evGW0@r²SCAN predicts that K3AgCl4 (potassium silver chloride) (Cmmm) has a calculated Eg (direct) of 5.990 eV.
HSE06 gives MgCdZn2TeSe3 (Cm) (+2.25% shear strain between [010] and [001]) a calculated Eg (direct) of 2.153 eV.
MS0 predicts that KMgCuS2 (potassium magnesium copper sulfide) (P2/c) (at 1.5 GPa) has a calculated Eg (direct) of 2.541 eV.
HSEsol predicts that Cu2 Se1 Sn1 Te3 Zn1 (Cm) (remark: doubtful) has a calculated Eg (direct) of 0.566 eV.
DD-r²SCANH gives Ba2SnPbO6 (barium tin lead oxide) (C2/m) a calculated Eg (direct) of 1.947 eV.
DSH gives Cu2ZnI4 (copper zinc iodide) (I-42m) a calculated Eg (direct) of 4.219 eV. When Cu2ZnI4 (I-42m) is measured, the band gap is 3.1 eV (film, optical absorption).
HSE06 gives Ag1 As1 Cu2 Te4 (I-42m) (-0.8% biaxial strain in the (001) plane) (remark: doubtful) a calculated Eg (direct) of 0.270 eV.
HSE06 gives As2 Ga7 Sb5 (R3m) (at 2 GPa) a calculated Eg (direct) of 0.296 eV.
HSE06 gives In2ZrF6 (indium zirconium fluoride) (P-3m1) (-3.6% biaxial strain in the (0001) plane, other dimensions held) a calculated Eg (direct) of 4.434 eV.
HSE06 predicts that ZnTiN2 (zinc titanium nitride) (I-42d) (+3% biaxial strain in the (001) plane) has a calculated Eg (direct) of 3.612 eV.
N12 predicts that ordered Ta0.5Nb0.5BiO5 (Amm2) has a calculated Eg (direct) of 1.526 eV.
HSE06 predicts that KCuO2 (potassium copper oxide) (Cmcm) has a calculated Eg (direct) of 3.326 eV.
HSE06 gives ordered Hg0.75Zn0.25S0.25Te0.75 (R3m) a calculated Eg (direct) of 0.506 eV and a reciprocal of the direction-averaged inverse hole effective mass of 0.207 mₑ.
HSE06 gives ordered In0.2Al0.8As0.2Sb0.8 (R3m) (on the lattice of InGa4AsSb4) a calculated Eg (direct) of 0.569 eV.
r²SCAN+D3(BJ) predicts that Br1 Cl1 (Cmcm) (+0.5% biaxial strain in the (100) plane) (remark: doubtful: it relaxed to a cell whose proportions differ from the given one's by over 8%) has a calculated Eg (direct) of 2.083 eV.
rVV10 gives Pt1 S1 Se1 (R-3m) (+3.6% shear strain between [1-100] and [0001]) (remark: doubtful: the gap is so narrow that the bands may be crossed or inverted) a calculated Eg (direct) of 0.594 eV.